Q: What does DFT (PBE) give for InS in I4/mcm?
A: The average volume per atom is 26 Å3/atom.
When InS (Pnnm) is measured, the volume is 23.29 Å³/atom (diffraction).

Task: estimate the DFT-LDA result for Sc2Ge2Te5 in P3m1.
Answer: density of states within about 0.4 eV of the Fermi energy 0.208 states/eV per atom

Q: What does DFT (PBEsol) give for orthorhombic CrMnSb2 (chromium manganese antimonide) in Pnnm?
A: The density of states within about 0.2 eV of the Fermi energy is 0.566 states/eV per atom, the spin polarization near the Fermi level is -4.52 % and the largest local spin magnetic moment μ_spin is 2.893 Bohr magnetons.

Q: What does SevenNet-0 (machine-learned potential) give for orthorhombic Ru-Co-Pt-Al compound RuCo2PtAl4 in Cmmm ((001) in-plane biaxial strain of -1.5%)?
A: The energy relative to the unstrained structure is 3.040 meV/atom and the mean biaxial stress (tension positive) is -2.470 GPa.

Q: What does GFN1-xTB (tight binding) give for monoclinic InGa2P3 (indium gallium phosphide) in Cm (+1.5% axial strain in the [100] direction)?
A: The energy relative to the unstrained structure is 1.516 meV/atom and the σ_uniaxial (tensile > 0) is 1.386 GPa.

Q: What does revPBE give for TaMoSe4 in P-6m2 (+2% biaxial strain in the (0001) plane)?
A: The density of states within about 0.2 eV of the Fermi energy is 0.428 states/eV per atom.

Task: estimate the DFT (r2SCAN) result for V2LiO4 spinel ((001) in-plane biaxial strain of +1.5%).
Answer: theoretical E_g 0.0 eV

Q: What does PET-OMat-S+D3(BJ) (machine-learned potential) give for trigonal ordered In0.25Ga0.75Te in P3m1?
A: The average volume per atom is 31 Å3/atom.

Task: estimate the hybrid DFT (HSE06) result for a sheet of BiSbSe2Te.
Answer: theoretical E_g 1.3 eV

Q: What does DFT (PBEsol) give for hexagonal Y166 (YMn6Sn6) in P6/mmm (keeping the ZrMn6Sn6 lattice) (remark: doubtful: the average over energy may be far from the value at the Fermi level itself, and can even change the other way)?
A: The density of states within about 0.4 eV of the Fermi energy is 0.556 states/eV per atom and the spin polarization near the Fermi level is -7.07 %.

Q: What does PET-MAD-S 1.6 (machine-learned potential) give for orthorhombic PtAg2H2 (platinum silver hydride) in Immm (uniaxially strained by +1.5% along [010], zero transverse strain)?
A: The energy relative to the unstrained structure is 0.939 meV/atom and the σ_uniaxial (tensile > 0) is 1.648 GPa.

Task: estimate the DFT (PBEsol) result for rhombohedral Sc2InAl2N5 (scandium indium aluminum nitride) in R-3m (+2% axial strain in the [0001] direction).
Answer: theoretical E_g 1.3 eV

Task: estimate the DFT (PBEsol) result for a two-dimensional (2D) nanosheet of HfSTe (biaxial strain ε_∥ = -0.5%) (remark: without LO-TO splitting).
Answer: top zone-centre optical mode 299 cm⁻¹

Task: estimate the DFT-LDA result for trigonal Be2PI in P3m1 (remark: without LO-TO splitting).
Answer: top zone-centre optical mode 711 cm⁻¹

Task: estimate the DFT (PBEsol) result for a sheet of Ge2CO2 (+3% biaxial strain in its plane).
Answer: ionization potential 7.5 eV

Task: estimate the DFT (PBEsol) result for rhombohedral calcium nitride bromide (Ca2NBr) in R-3m ((0001) in-plane biaxial strain of +1.5%).
Answer: energy relative to the unstrained structure 4.022 meV/atom and mean biaxial stress (tension positive) 2.124 GPa

Task: estimate the DFT (r2SCAN) result for monoclinic ordered PbS0.8Se0.2 in C2/m ((001) in-plane biaxial strain of +1.5%).
Answer: theoretical smallest direct gap 0.730 eV

Q: What does PBE0 give for orthorhombic SnGeSeTe in Pmn2_1 ((010) in-plane biaxial strain of +1.5%)?
A: The theoretical E_g is 1.5 eV.

Task: estimate the LDA (VWN) result for tetragonal ordered Mg0.5Zn0.5Ag3 in P4/mmm.
Answer: density of states within about 0.2 eV of the Fermi energy 0.272 states/eV per atom

Q: What does GFN1-xTB (tight binding) give for monoclinic AlB5P6 in Cm?
A: The B_0 is 135 GPa.

Q: What does AM05 give for orthorhombic Re2AlB2 (rhenium aluminum boride) in Cmmm?
A: The theoretical E_g is 0.0 eV.

Q: What does WC give for CdMnSe2 in R3m?
A: The largest local spin magnetic moment μ_spin is 4.284 Bohr magnetons.

Q: What does DFT (r2SCAN) give for cubic Cu3AsS4 in P-43m (keeping the Cu3TaS4 lattice) (remark: doubtful)?
A: The density of states within about 0.2 eV of the Fermi energy is 0.274 states/eV per atom.

Q: What does hybrid DFT (HSE06) give for orthorhombic W2MoSi6 (tungsten molybdenum silicide) in C222 (-1% axial strain in the [001] direction)?
A: The theoretical smallest direct gap is 0.939 eV.

Task: estimate the RPBE result for tetragonal Sr2SnNbO6 (strontium tin niobium oxide) in P4/mmm.
Answer: density of states within about 0.2 eV of the Fermi energy 0.410 states/eV per atom

Task: estimate the SevenNet-l3i5 (machine-learned potential) result for orthorhombic ordered Ta0.5Nb0.5 in Cmmm (sheared by +1.5% between the [010] and [001] axes) (remark: without LO-TO splitting).
Answer: top zone-centre optical mode 186 cm⁻¹

Q: What does DFT (PBE) give for Mn3Fe2O5 in R-3m?
A: The E_f is -1.1 eV atom⁻¹.

Q: What does DFT (PBEsol) give for cubic nickel sulphide (NiS) in Fm-3m ((001) in-plane biaxial strain of +1%)?
A: The density ρ is 5.887 g/cm3, the mean nearest-neighbour distance is 2.315 Å, the min. Ni–1NN distance is 2.315 Å, the first-shell Ni bond distance (max.) is 2.351 Å and the ε_zz (z normal to the (001) plane) is -0.550 %.
In the lab, unstrained NiS (phase not stated) shows a density of 5.5 g/cm³ (298 K, hexagonal).

Q: What does PBE+D3(BJ) give for HfF2I2 in Cmmm (at 1 GPa)?
A: The a-axis length is 4.119 Å, the lattice parameter b is 17.54 Å, the c lattice constant is 4.111 Å, the density ρ is 5.257 g/cm3, the mean nearest-neighbour distance is 2.323 Å and the min. F–1NN distance is 2.056 Å.

Task: estimate the PET-MAD-S 1.6 (machine-learned potential) result for orthorhombic ordered Mg0.625Cd0.375S in Cmm2.
Answer: G_VRH 18.74 GPa, Young's modulus (Voigt–Reuss–Hill average) 50.86 GPa and ΔE relative to the P-4 configuration 2.121 meV/atom

Task: estimate the MEAM (force field) result for L11 PtCo (-3% axial strain in the [0001] direction).
Answer: average volume per atom 13 Å3/atom
In the lab, unstrained PtCo (P4/mmm) shows a volume of 13.34 Å³/atom (diffraction).

Q: What does DFT (PBE) give for WZ aluminium arsenide ((0001) in-plane biaxial strain of +3%)?
A: The average volume per atom is 25 Å3/atom.
As measured, unstrained AlAs (F-43m) has a volume of 22.67 Å³/atom (diffraction).